First-principles data

At the TM level, SrInBF$_6$ [P1, triclinic] (remark: doubtful: it includes the strain energy of another functional's geometry) shows a formation energy of -2.91 eV/atom.
At the PBEsol level, Hf$_3$ZrC$_2$N$_2$ [C2/m, monoclinic] shows a formation energy of -1.49 eV/atom.
According to r²SCAN, intermetallic Zr$_8$Au [I4/mmm, tetragonal] has a formation energy of -0.08 eV/atom.
At the LDA level, the indium gallium aluminum sulfide InGa$_2$AlS$_6$ [C2/c, monoclinic] (remark: doubtful: it includes the strain energy of another functional's geometry) shows a formation energy of -0.86 eV/atom.
At the r²SCAN-L level, Al$_2$BPAs$_2$ [P3m1, trigonal] (remark: doubtful: it includes the strain energy of another functional's geometry) shows a formation energy of -0.22 eV/atom.
At the rev-vdW-DF2 level, the magnesium cadmium mercury sulfide Mg$_2$Cd$_5$HgS$_8$ [Fmm2, orthorhombic] (remark: doubtful: it includes the strain energy of another functional's geometry) shows a formation energy of -0.85 eV/atom.
According to PBEsol+D3(BJ), a sheet of BiSb5SeTe8 [Cm] (1 layer) (remark: doubtful: it includes the strain energy of another functional's geometry) has a formation energy of 0.00 eV/atom.
At the PET-OMAD-S+D3(BJ) (machine-learned potential) level, TiSn$_4$S$_5$Se$_5$ [Cm, monoclinic] (remark: doubtful: it relaxed to a cell whose proportions differ from the given one's by over 8%) shows a formation energy of -0.61 eV/atom.
At the rev-vdW-DF2 level, P$_2$Se$_3$ [C2/m, monoclinic] shows a formation energy of 0.02 eV/atom.
According to r²SCAN+SOC, the titanium copper telluride Ti$_6$CuTe$_2$ [P-62m, hexagonal] has a formation energy of -0.41 eV/atom.
According to PET-OMAD-S (machine-learned potential), Y$_3$GeTe$_2$ [P-3m1, trigonal] has a formation energy of -1.33 eV/atom.
According to PBEsol, Mg$_5$S$_3$Se$_2$ [Immm, orthorhombic] has a formation energy of -1.39 eV/atom.
At the OFR2 level, the lanthanum hafnium arsenide LaHfAs$_2$ [R-3m, rhombohedral] (remark: doubtful: it includes the strain energy of another functional's geometry) shows a formation energy of -1.40 eV/atom.
According to SevenNet-0+D3(BJ) (machine-learned potential), the lithium zirconium oxide Li$_2$ZrO$_3$ [Cmmm, orthorhombic] has a formation energy of -2.79 eV/atom. When Li2ZrO3 (C2/c) is measured, the formation enthalpy is -1777 kJ/mol, or -3.069 eV/atom (298.15 K, isoperibol solution calorimetry).
According to WC, intermetallic CoPt$_3$ [I4/mmm, tetragonal] (remark: doubtful: it includes the strain energy of another functional's geometry) has a formation energy of -0.03 eV/atom.
According to r²SCAN+D4, SbS$_2$ [C2/m, monoclinic] (remark: doubtful: it includes the strain energy of another functional's geometry) has a formation energy of -0.32 eV/atom.
At the r²SCAN+SOC level, intermetallic ZrTi$_3$Pd$_{12}$ [P-3m1, trigonal] shows a formation energy of -0.70 eV/atom.
At the r²SCAN level, the calcium zirconium nitride CaZr$_5$N$_6$ [C2/m, monoclinic] shows a formation energy of -1.89 eV/atom.
At the PBEsol level, Ti$_7$C$_2$N$_5$ [C2/m, monoclinic] shows a formation energy of -1.68 eV/atom.
At the HSE06 level, Zr3TaPt2Ge4 [Cm] shows a formation energy of -0.84 eV/atom.
According to r²SCAN+D3(BJ)-ATM, BaScAu [P4/nmm] has a formation energy of -0.56 eV/atom.
At the PBEsol level, Mo2Si3Ge [Amm2] shows a formation energy of -0.49 eV/atom.
According to SCAN+rVV10, the zirconium telluride ZrTe$_3$ [P2$_1$/m, monoclinic] (remark: doubtful: it includes the strain energy of another functional's geometry) has a formation energy of -0.78 eV/atom.
At the r²SCAN level, La$_2$AsSe [I4$_1$/amd, tetragonal] shows a formation energy of -2.11 eV/atom.
At the HSE06 level, the zinc vanadium oxide Zn$_3$V$_2$O$_8$ [Cmce, orthorhombic] shows a formation energy of -2.02 eV/atom.
At the MACE-MPA-0 (machine-learned potential) level, NiPd7Al8 [R3] shows a formation energy of -0.87 eV/atom.
At the HSE06 level, Y6PdBi2 [P-62m] (remark: doubtful: it includes the strain energy of another functional's geometry) shows a formation energy of -0.76 eV/atom.
According to r²SCAN, Y$_3$AgPd$_2$Si$_2$Ge [Amm2, orthorhombic] has a formation energy of -0.88 eV/atom.
According to r²SCAN, Sc$_4$Si$_3$Ge [Cm, monoclinic] has a formation energy of -0.88 eV/atom.
According to PBEsol, the magnesium lanthanum zinc silicide MgLa$_2$Zn$_4$Si$_3$ [P-4m2, tetragonal] has a formation energy of -0.44 eV/atom.
According to r²SCAN, intermetallic Ir$_{10}$CoAu [C2/m, monoclinic] has a formation energy of 0.18 eV/atom.
According to WC, intermetallic CoInAgCu$_2$ [Cmcm, orthorhombic] (remark: doubtful: it includes the strain energy of another functional's geometry) has a formation energy of 0.14 eV/atom.